First-principles data

revPBE predicts that CdSb-type zinc monoantimonide has an elastic stiffness c33 of 78.2 GPa, an elastic stiffness c44 of 18.6 GPa and an elastic stiffness c66 of 28.2 GPa. rVV10 predicts that α-cobalt in P6_3/mmc, #194 has an elastic stiffness c33 of 412 GPa, an elastic stiffness c44 of 95.0 GPa and an elastic stiffness c66 of 95.0 GPa. Measurements on Co (P63/mmc) find a C33 of 358.1 GPa (single crystal, 300 K), a C44 of 75.5 GPa (single crystal, 300 K) and a C66 of 71 GPa (hcp, 298 K). rev-vdW-DF2 predicts that B2 nitinol in Pm-3m, #221 has an elastic stiffness c33 of 183 GPa, an elastic stiffness c44 of 47.4 GPa and an elastic stiffness c66 of 47.4 GPa. In experiments on TiNi (Pm-3m), the C44 is 40 GPa (B2). vdW-DF-cx predicts that YNi2B2C in I4/mmm has an elastic stiffness c33 of 280 GPa, an elastic stiffness c44 of 63.2 GPa and an elastic stiffness c66 of 136 GPa. Experiment gives it a C33 of 261 GPa (single crystal, 300 K, resonant ultrasound spectroscopy), a C44 of 67 GPa (single crystal, 300 K, ultrasonic time of flight) and a C66 of 142 GPa (single crystal, 300 K, resonant ultrasound spectroscopy). vdW-DF2 predicts that chalcopyrite zinc tin phosphide in I-42d, #122 has an elastic stiffness c33 of 84.2 GPa, an elastic stiffness c44 of 43.9 GPa and an elastic stiffness c66 of 43.6 GPa. MS2 gives InNbO4 in P2/c an elastic stiffness c33 of 283 GPa, an elastic stiffness c44 of 66.1 GPa and an elastic stiffness c66 of 56.5 GPa. vdW-DF3-opt2 gives CsCl-type thallium bromide an elastic stiffness c33 of 42.6 GPa, an elastic stiffness c44 of 10.4 GPa and an elastic stiffness c66 of 10.4 GPa. In experiments on it, the C44 is 7.57 GPa (cubic, single crystal, 298 K). optB86b-vdW gives BaMn2P2 in I4/mmm an elastic stiffness c33 of 123 GPa, an elastic stiffness c44 of 55.1 GPa and an elastic stiffness c66 of 83.5 GPa. r2SCAN predicts that magnesite (MgCO3) in R-3c has an elastic stiffness c33 of 160 GPa, an elastic stiffness c44 of 59.2 GPa and an elastic stiffness c66 of 96.0 GPa. When it is measured, the C33 is 156 GPa (magnesite), the C44 is 59.7 GPa (Brillouin spectroscopy) and the C66 is 93 GPa (Brillouin scattering). vdW-DF-cx predicts that hcp thulium in P6_3/mmc, #194 has an elastic stiffness c33 of 97.7 GPa, an elastic stiffness c44 of 31.4 GPa and an elastic stiffness c66 of 32.1 GPa. Experiment gives it a C33 of 81.5 GPa (ultrasonic velocities at room temperature) and a C44 of 28.2 GPa (ultrasonic velocities at room temperature). rev-vdW-DF2 predicts that Be3Al2Si6O18 beryl has an elastic stiffness c33 of 267 GPa, an elastic stiffness c44 of 60.2 GPa and an elastic stiffness c66 of 83.0 GPa. When Be3Al2Si6O18 (P6/mcc) is measured, the C33 is 265 GPa (beryl), the C44 is 66.1 GPa (hexagonal, single crystal, 298 K) and the C66 is 97.25 GPa (beryl). HSEsol predicts that IrAs3 in Im-3 has an elastic stiffness c33 of 313 GPa, an elastic stiffness c44 of 99.6 GPa and an elastic stiffness c66 of 99.6 GPa. SCAN gives 312 MAX phase Ti3GeC2 an elastic stiffness c33 of 355 GPa, an elastic stiffness c44 of 144 GPa and an elastic stiffness c66 of 143 GPa. HSE06+D3 predicts that O'3-NaNiO2 in C2/m has an elastic stiffness c33 of 238 GPa, an elastic stiffness c44 of 80.9 GPa and an elastic stiffness c66 of 101 GPa. vdW-DF-cx predicts that lithium hydride in Fm-3m, #225 has an elastic stiffness c33 of 80.8 GPa, an elastic stiffness c44 of 47.2 GPa and an elastic stiffness c66 of 47.2 GPa. When it is measured, the C44 is 46.2 GPa (NaCl type, single crystal, 298 K, 7Li isotope, ultrasonic). PBE gives Ti2AlN in P63/mmc an elastic stiffness c33 of 286 GPa, an elastic stiffness c44 of 126 GPa and an elastic stiffness c66 of 121 GPa. HSE06+D3 predicts that YLF in I4_1/a, #88 has an elastic stiffness c33 of 175 GPa, an elastic stiffness c44 of 42.0 GPa and an elastic stiffness c66 of 25.4 GPa. In experiments on it, the C33 is 156 GPa (single crystal), the C44 is 40.9 GPa (tetragonal, single crystal, 298 K) and the C66 is 17.7 GPa (ultrasonic). r2SCAN gives cubic scandium fluoride an elastic stiffness c33 of 258 GPa, an elastic stiffness c44 of 18.9 GPa and an elastic stiffness c66 of 18.9 GPa. r2SCAN+rVV10 predicts that YAG (YAG) has an elastic stiffness c33 of 342 GPa, an elastic stiffness c44 of 115 GPa and an elastic stiffness c66 of 115 GPa. Experimentally, it has a C44 of 115 GPa (cubic). rev-vdW-DF2 gives AlB2-type HfB2 in P6/mmm an elastic stiffness c33 of 455 GPa, an elastic stiffness c44 of 264 GPa and an elastic stiffness c66 of 265 GPa. rVV10 gives hcp holmium an elastic stiffness c33 of 90.6 GPa, an elastic stiffness c44 of 26.9 GPa and an elastic stiffness c66 of 27.4 GPa. As measured, it has a C33 of 79.6 GPa (hexagonal, single crystal, 298 K) and a C44 of 25.9 GPa (single crystal). HSEsol predicts that alpha-Li2IrO3 in C2/m has an elastic stiffness c33 of 198 GPa, an elastic stiffness c44 of 53.3 GPa and an elastic stiffness c66 of 69.0 GPa. PBE+D3 predicts that AlB2-type vanadium diboride in P6/mmm, #191 has an elastic stiffness c33 of 518 GPa, an elastic stiffness c44 of 251 GPa and an elastic stiffness c66 of 301 GPa. LDA gives rock salt rubidium fluoride in Fm-3m, #225 an elastic stiffness c33 of 82.7 GPa, an elastic stiffness c44 of 10.0 GPa and an elastic stiffness c66 of 10.0 GPa. Experimentally, it has a C44 of 9.1 GPa (rock salt, single crystal).